Calculated properties

Fe3Co2Pt [P-3m1, #164], [11-20]–[0001] shear strain: +3.38% | PBEsol | mean density of states in a window of roughly ±0.2 eV centred on E_F 1.028 states/eV per atom | degree of spin polarisation around E_F -72.54 % | largest local spin magnetic moment μ_spin 2.737 μB | E_strain 0.947 meV atom⁻¹ | shearing stress 0.813 GPa
ZnPb [Pm-3m, #221] | PET-OMAD-S (machine-learned potential) | V/N 23 Å³ per atom
Ga4PAs2Sb [I-42m, #121], keeping the In4PAs2Sb lattice | PBEsol (remark: without LO-TO splitting) | highest phonon wavenumber at q = 0 (without LO–TO splitting) 249 cm-1
Ni2AuSn [Fm-3m, #225] | LDA (remark: without LO-TO splitting) | highest phonon wavenumber at q = 0 (without LO–TO splitting) 204 cm-1
ordered SnS1.75Se0.25 [R3m, #160] | PET-MAD-S 1.6 (machine-learned potential) | bulk modulus B_0 46 GPa
NbS2Cl2 [C2/m, #12] | WC | hole effective mass (harmonic mean over directions) 2.168 m₀
Pd3Sn [P-6m2], +2.4% biaxial strain in the (0001) plane, other dimensions held | PBE | average v_F 3.306 10⁵ m/s | E_strain 11.86 meV atom⁻¹ | mean biaxial stress (tension positive) 4.164 GPa
PtNi3Sn4 [R3m, #160] | PBE | formation energy from the elements -0.2 eV per atom
ordered W0.5Mo0.5S2, two-dimensional crystal, +2.25% equibiaxial in-plane strain | PBEsol | EA 4.4 eV
CoGa [Pm-3m, #221], keeping the RuGa lattice | r2SCAN | mean density of states in a window of roughly ±0.2 eV centred on E_F 0.619 states/eV per atom | average v_F 4.730 10⁵ m/s | degree of spin polarisation around E_F -22.33 % | largest local spin magnetic moment μ_spin 0.883 μB
BaFeCu9As4 [C2/m] | PBE | net magnetization 0.2 Bohr magnetons per atom
LaYLu2O6 [Pm], -1% uniaxial strain along [100] | r2SCAN | E_strain 0.668 meV atom⁻¹ | uniaxial stress (tension positive) -1.272 GPa
TaNbP2 [Imm2], -1.2% biaxial strain in the (010) plane | PBE | E_strain 4.961 meV atom⁻¹ | mean biaxial stress (tension positive) -3.868 GPa
zinc-blende InP [F-43m] | WC | calculated electronic band gap 0.5 eV; vs experiment: band gap 1.35 eV (sphalerite, at Γ)
GeSb2S4, sheet | rev-vdW-DF2 | average nearest-neighbor distance 2.659 angstrom | vertical height h between the lowest and highest atoms 10.06 angstrom | lattice constant a 3.851 angstrom | average distance from the S site to its first coordination shell 2.729 angstrom
B5N4P [R3m], -3% biaxial strain in the (0001) plane | GFN1-xTB (tight binding) | mean density of states in a window of roughly ±0.2 eV centred on E_F 0.068 states/eV per atom | E_strain 31.39 meV atom⁻¹ | mean biaxial stress (tension positive) -23.91 GPa
pyrochlore Dy2V2O7 | PBE+U | lattice constant a 10.11 angstrom; vs experiment: a = 10.039 Å (X-ray diffraction)
CaZrNi6B [P4mm, #99] | PBEsol | V/N 12 Å³ per atom
ordered Si0.5Sn0.5 [I-4m2, #119] | LDA | V/N 21 Å³ per atom
Ba2FeTaO6 [Fm-3m] | TPSS | net magnetization 0.2 Bohr magnetons per atom
Mo2N [I41/amd] | MACE-MPA-0 (machine-learned potential) | V/N 12 Å³ per atom; vs experiment: volume 11.76 Å³/atom (diffraction)
Ba4CaV5O15 [P4/m, #83] | PBE+U | formation energy from the elements -2.9 eV per atom
Au3Li [Pm-3m, #221] | PET-OMAD-S (machine-learned potential) | arithmetic mean of the Voigt and Reuss shear moduli 41.64 GPa | VRH-averaged elastic modulus E 111.9 GPa | C11 161.9 GPa | C12 98.61 GPa | C44 50.06 GPa | Voigt-Reuss-Hill Poisson ratio ν_VRH 0.344
Au2InSnSb2 [R3m, #160] | PBE | calculated electronic band gap 0.0 eV